First-principles data

ordered HgSn0.5Si0.5P2 [#82] / vdW-DF-C09 / volume per atom 23.2 A^3/atom
AlNiCoTi [#47] / GGA-PBEsol / near-Fermi-level density of states (DOS, window half-width ≈ 0.2 eV) 0.795 states/eV per atom / Fermi velocity averaged over the Fermi surface 3.285 10⁵ m/s / Voigt–Reuss–Hill shear modulus 73.72 GPa / VRH Young's modulus 195.3 GPa / Drude plasma energy ħω_p averaged over directions 4.679 eV / orientation-averaged ρλ product 8.646 10⁻¹⁶ Ω m²
ordered In0.25Al0.75Sb0.5As0.5 [#8] / HSE / computed smallest valence-to-conduction band gap at the same k-point 0.596 eV / hole eff. mass (directional harmonic avg.) 0.189 mₑ
Zr4C2TeSe [P-6m2] / N12 / near-Fermi-level density of states (DOS, window half-width ≈ 0.2 eV) 0.215 states/eV per atom
ordered Cd0.2Zn0.8S0.6Se0.4 [#160] / r2SCAN+D3(BJ)-ATM / hole eff. mass (directional harmonic avg.) 0.412 mₑ
Cu2MnSiSe4 [Fmm2] / r²SCAN / hole eff. mass (directional harmonic avg.) 0.397 mₑ / highest spin moment of any atom 4.310 μ_B
ordered GaP0.2As0.6Sb0.2 [#44] / GFN1-xTB (tight binding) / Voigt–Reuss–Hill shear modulus 27.66 GPa / VRH Young's modulus 71.70 GPa / VRH Poisson's ratio 0.296 / calculated Vickers hardness (empirical relation) 4.176 GPa / longitudinal sound velocity vl (polycrystalline) 4.418 km s⁻¹ / transverse elastic wave velocity in the polycrystal 2.378 km s⁻¹
Hg5CdS2Se4 [#1], ε_biax = +1% in the (001) plane / Stillinger-Weber (force field) / lowest optical-branch frequency at the BZ center (negative for an imaginary mode) 51.27 cm⁻¹
Mo2W4TiTa [#115] / PET-MAD-S 1.6 (machine-learned potential) / lowest optical-branch frequency at the BZ center (negative for an imaginary mode) 118.5 cm⁻¹
MgZrIrIn [F-43m], -3% uniaxial strain along [110] / LDA / ΔE vs. the undeformed cell 6.280 meV atom⁻¹ / tension-positive uniaxial stress -3.813 GPa
CBrN [#59], at 6 gigapascals / rVV10 / volume per atom 16.6 A^3/atom
alpha-PbO2-type GeO2 [Pbcn], +3.6% shear strain between [001] and [010] / DD-r2SCANH / computed band gap 5.28 eV; vs experiment: unstrained GeO2 (rutile, P42/mnm): optical gap = 5.35 eV (direct-allowed transition)
SnNi [#194], +1.5% strain along the [0001] axis, no transverse cell relaxation / PET-MAD-S 1.6 (machine-learned potential) (remark: without LO-TO splitting) / highest Γ-point phonon frequency 243 cm⁻¹
germanium disulfide (GeS2) [#140] / r2SCAN+SOC / volume per atom 19.4 A^3/atom; vs experiment: GeS2 (I-42d): volume = 22.88 Å³/atom (diffraction)
TiGeTe4 [#18] / GGA-PBEsol (remark: doubtful: the cell and its end members may not have kept one structure) / enthalpy of mixing ΔH_mix from the Pbcn end members GeTe2 and TiTe2 9.018 meV atom⁻¹
PtTiO4 [#109] / GGA-PBEsol / lowest optical-branch frequency at the BZ center (negative for an imaginary mode) 101.5 cm⁻¹